PET-OMAD-S (machine-learned potential) run on ZrTi3Si3Ge (Pm) finished: Hill shear modulus = 87.75 GPa, Young's modulus (Voigt–Reuss–Hill average) = 217.2 GPa
MACE-MPA-0 (machine-learned potential) run on orthorhombic ordered Ta0.25Nb0.75Sb (Pmm2, #25) finished: Hill shear modulus = 67.82 GPa, Young's modulus (Voigt–Reuss–Hill average) = 176.5 GPa, Poisson's ratio (Hill) = 0.301, longitudinal wave velocity of the polycrystalline aggregate = 5.112 km/s, transverse wave speed c_T in a polycrystalline solid = 2.725 km/s, elastic Debye temperature θ_D = 325.9 K
PET-OMAD-S (machine-learned potential) run on YSc5N6 (P2/m) finished: Hill shear modulus = 152.2 GPa, Young's modulus (Voigt–Reuss–Hill average) = 361.8 GPa
SevenNet-l3i5 (machine-learned potential) run on Fe4Co3Ni (Pmm2) finished: Hill shear modulus = 66.30 GPa, Young's modulus (Voigt–Reuss–Hill average) = 166.7 GPa
PET-OMat-S (machine-learned potential) run on hexagonal K3Mo2O7Cl (P63/mmc, #194) finished: Hill shear modulus = 10.32 GPa, Young's modulus (Voigt–Reuss–Hill average) = 27.17 GPa, elastic stiffness constant C11 = 32.88 GPa, elastic stiffness constant C12 = 15.80 GPa, elastic stiffness constant C13 = 15.73 GPa, elastic stiffness constant C33 = 73.21 GPa
PET-OMAD-S+D3(BJ) (machine-learned potential) run on BiInSe2Te (R3m) finished: Hill shear modulus = 17.07 GPa, Young's modulus (Voigt–Reuss–Hill average) = 45.93 GPa, elastic stiffness constant C11 = 76.60 GPa, elastic stiffness constant C12 = 40.43 GPa, elastic stiffness constant C13 = 37.81 GPa, elastic stiffness constant C33 = 62.29 GPa
GFN1-xTB (tight binding) run on 2H-InAs finished: Hill shear modulus = 14.82 GPa, Young's modulus (Voigt–Reuss–Hill average) = 40.66 GPa, elastic stiffness constant C11 = 73.82 GPa, elastic stiffness constant C12 = 44.13 GPa, elastic stiffness constant C13 = 37.91 GPa, elastic stiffness constant C33 = 90.70 GPa [lab value: InAs (F-43m): shear modulus = 28 GPa, Young's modulus = 74 GPa]
PET-OMat-S (machine-learned potential) run on rhombohedral ordered RuGe0.75Si0.25 (R3, #146) finished: Hill shear modulus = 74.24 GPa, Young's modulus (Voigt–Reuss–Hill average) = 194.6 GPa, elastic stiffness constant C11 = 288.3 GPa, elastic stiffness constant C12 = 122.2 GPa, elastic stiffness constant C13 = 101.5 GPa, elastic stiffness constant C33 = 316.7 GPa
SevenNet-0 (machine-learned potential) run on monoclinic Sr2ZrRuO6 (C2/m, #12) finished: Hill shear modulus = 50.83 GPa, Young's modulus (Voigt–Reuss–Hill average) = 137.4 GPa
MACE-MPA-0 (machine-learned potential) run on Li7Mn4RhO12 (C2) finished: Hill shear modulus = 60.46 GPa, Young's modulus (Voigt–Reuss–Hill average) = 155.3 GPa, Poisson's ratio (Hill) = 0.284, longitudinal wave velocity of the polycrystalline aggregate = 6.886 km/s, transverse wave speed c_T in a polycrystalline solid = 3.782 km/s, elastic Debye temperature θ_D = 598.6 K
PET-OMAD-S (machine-learned potential) run on orthorhombic InGaPSb (Pmm2, #25) finished: Hill shear modulus = 25.33 GPa, Young's modulus (Voigt–Reuss–Hill average) = 66.00 GPa, Poisson's ratio (Hill) = 0.302, estimated Vickers hardness (empirical correlation) = 3.826 GPa, longitudinal wave velocity of the polycrystalline aggregate = 4.137 km/s, transverse wave speed c_T in a polycrystalline solid = 2.202 km/s
SevenNet-l3i5+D3(BJ) (machine-learned potential) run on orthorhombic SnGeSi2O8 (Cmm2, #35) finished: Hill shear modulus = 139.2 GPa, Young's modulus (Voigt–Reuss–Hill average) = 347.9 GPa, Poisson's ratio (Hill) = 0.250, longitudinal wave velocity of the polycrystalline aggregate = 8.651 km/s, transverse wave speed c_T in a polycrystalline solid = 4.996 km/s, elastic Debye temperature θ_D = 784.7 K
SevenNet-l3i5 (machine-learned potential) run on rhombohedral ordered In1.5Al0.5O3 (R3, #146) finished: Hill shear modulus = 71.66 GPa, Young's modulus (Voigt–Reuss–Hill average) = 187.7 GPa, elastic stiffness constant C11 = 294.1 GPa, elastic stiffness constant C12 = 143.7 GPa, elastic stiffness constant C13 = 99.96 GPa, elastic stiffness constant C33 = 227.6 GPa
MACE-MPA-0+D3(BJ) (machine-learned potential) run on monoclinic TiPtS4 (P2/m, #10) finished: Hill shear modulus = 20.87 GPa, Young's modulus (Voigt–Reuss–Hill average) = 53.25 GPa, Poisson's ratio (Hill) = 0.276
SevenNet-0 (machine-learned potential) run on La2MoFeGe2 (P-4m2) (remark: doubtful: it relaxed to a cell whose proportions differ from the given one's by over 8%) finished: Hill shear modulus = 16.92 GPa, Young's modulus (Voigt–Reuss–Hill average) = 46.46 GPa, elastic stiffness constant C11 = 91.91 GPa, elastic stiffness constant C12 = 63.84 GPa, elastic stiffness constant C13 = 52.09 GPa, elastic stiffness constant C33 = 59.45 GPa
MACE-MPA-0 (machine-learned potential) run on trigonal TiHf2C2N (P3m1, #156) finished: Hill shear modulus = 184.9 GPa, Young's modulus (Voigt–Reuss–Hill average) = 450.3 GPa, elastic stiffness constant C11 = 525.7 GPa, elastic stiffness constant C12 = 148.4 GPa, elastic stiffness constant C13 = 135.0 GPa, elastic stiffness constant C33 = 504.8 GPa
PBE run on InSb (F-43m), on the lattice of GaSb finished: Hill shear modulus = 18.34 GPa, Young's modulus (Voigt–Reuss–Hill average) = 51.40 GPa, elastic stiffness constant C11 = 101.9 GPa, elastic stiffness constant C12 = 79.60 GPa, elastic stiffness constant C44 = 25.60 GPa [lab value: unstrained InSb (zincblende, F-43m): shear modulus = 24.2 GPa (isotropic polycrystal average), Young's modulus = 61.9 GPa (isotropic polycrystal average)]
MACE-MPA-0 (machine-learned potential) run on rhombohedral Ta3Mo3Co7 (R3m, #160) finished: Hill shear modulus = 86.18 GPa, Young's modulus (Voigt–Reuss–Hill average) = 229.2 GPa, elastic stiffness constant C11 = 341.0 GPa, elastic stiffness constant C12 = 166.1 GPa, elastic stiffness constant C13 = 154.4 GPa, elastic stiffness constant C33 = 390.0 GPa
MACE-MPA-0 (machine-learned potential) run on rhombohedral FePdNi2 (R3m, #160) finished: Hill shear modulus = 79.03 GPa, Young's modulus (Voigt–Reuss–Hill average) = 207.4 GPa, elastic stiffness constant C11 = 299.3 GPa, elastic stiffness constant C12 = 132.9 GPa, elastic stiffness constant C13 = 111.1 GPa, elastic stiffness constant C33 = 351.5 GPa
PET-OMat-S (machine-learned potential) run on Fe3Ni3Cd2C2 (P4mm) finished: Hill shear modulus = 68.02 GPa, Young's modulus (Voigt–Reuss–Hill average) = 180.0 GPa, elastic stiffness constant C11 = 287.0 GPa, elastic stiffness constant C12 = 117.9 GPa, elastic stiffness constant C13 = 107.5 GPa, elastic stiffness constant C33 = 285.4 GPa
PBE+D3(BJ) run on trigonal MgSnN2 (P3m1, #156) (remark: doubtful) finished: Hill shear modulus = 51.87 GPa, Young's modulus (Voigt–Reuss–Hill average) = 134.8 GPa, elastic stiffness constant C11 = 195.6 GPa, elastic stiffness constant C12 = 86.28 GPa, elastic stiffness constant C13 = 62.76 GPa, elastic stiffness constant C33 = 192.3 GPa
PET-OMat-S (machine-learned potential) run on Mn3Co3AsP2 (P-62m) finished: Hill shear modulus = 76.36 GPa, Young's modulus (Voigt–Reuss–Hill average) = 199.0 GPa, elastic stiffness constant C11 = 267.3 GPa, elastic stiffness constant C12 = 105.0 GPa, elastic stiffness constant C13 = 127.1 GPa, elastic stiffness constant C33 = 263.6 GPa
PET-OMat-S (machine-learned potential) run on trigonal Ni2Bi3 (P-3m1, #164) finished: Hill shear modulus = 9.46 GPa, Young's modulus (Voigt–Reuss–Hill average) = 26.99 GPa, elastic stiffness constant C11 = 81.99 GPa, elastic stiffness constant C12 = 56.83 GPa, elastic stiffness constant C13 = 52.27 GPa, elastic stiffness constant C33 = 69.35 GPa
MACE-MPA-0 (machine-learned potential) run on L21 Ni2MnGa finished: Hill shear modulus = 44.56 GPa, Young's modulus (Voigt–Reuss–Hill average) = 122.3 GPa, elastic stiffness constant C11 = 167.4 GPa, elastic stiffness constant C12 = 155.1 GPa, elastic stiffness constant C44 = 120.7 GPa, Poisson's ratio (Hill) = 0.372 [lab value: C11 = 152 GPa (ultrasonic velocities at room temperature), C12 = 143 GPa (ultrasonic velocities at room temperature), C44 = 103 GPa (L2_1 austenite, single crystal, 300 K, near-stoichiometric, ultrasound)]
PBE run on MgTe (F-43m) finished: Hill shear modulus = 12.50 GPa, Young's modulus (Voigt–Reuss–Hill average) = 33.41 GPa, elastic stiffness constant C11 = 44.36 GPa, elastic stiffness constant C12 = 28.97 GPa, elastic stiffness constant C44 = 17.30 GPa
PBE+D3(BJ) run on cubic Sr3PBi (Pm-3m, #221) finished: Hill shear modulus = 23.78 GPa, Young's modulus (Voigt–Reuss–Hill average) = 57.49 GPa, elastic stiffness constant C11 = 86.65 GPa, elastic stiffness constant C12 = 6.00 GPa, elastic stiffness constant C44 = 16.46 GPa, Poisson's ratio (Hill) = 0.209
PET-MAD-S 1.6 (machine-learned potential) run on hexagonal Ca2Y2CSb2 (P-6m2, #187) finished: Hill shear modulus = 24.57 GPa, Young's modulus (Voigt–Reuss–Hill average) = 63.45 GPa, elastic stiffness constant C11 = 73.45 GPa, elastic stiffness constant C12 = 41.00 GPa, elastic stiffness constant C13 = 32.82 GPa, elastic stiffness constant C33 = 97.76 GPa
PBE run on cubic ordered Ba0.25Sr0.75F2 (Pm-3m, #221) finished: Hill shear modulus = 28.97 GPa, Young's modulus (Voigt–Reuss–Hill average) = 75.07 GPa, elastic stiffness constant C11 = 106.6 GPa, elastic stiffness constant C12 = 38.54 GPa, elastic stiffness constant C44 = 26.01 GPa
MACE-MPA-0 (machine-learned potential) run on Rb2PtH4 (I4/mmm) finished: Hill shear modulus = 7.76 GPa, Young's modulus (Voigt–Reuss–Hill average) = 20.61 GPa, elastic stiffness constant C11 = 27.72 GPa, elastic stiffness constant C12 = 14.29 GPa, elastic stiffness constant C13 = 15.42 GPa, elastic stiffness constant C33 = 34.89 GPa
PBE run on orthorhombic InAg3O2 (Pmma, #51) finished: Hill shear modulus = 3.76 GPa, Young's modulus (Voigt–Reuss–Hill average) = 10.98 GPa
PBEsol run on ScP (P63/mmc) finished: Hill shear modulus = 20.31 GPa, Young's modulus (Voigt–Reuss–Hill average) = 56.14 GPa
MACE-MPA-0 (machine-learned potential) run on orthorhombic MnCo2B (Pnma, #62) finished: Hill shear modulus = 97.98 GPa, Young's modulus (Voigt–Reuss–Hill average) = 248.6 GPa, Poisson's ratio (Hill) = 0.269, longitudinal wave velocity of the polycrystalline aggregate = 6.263 km/s, transverse wave speed c_T in a polycrystalline solid = 3.522 km/s, elastic Debye temperature θ_D = 548.0 K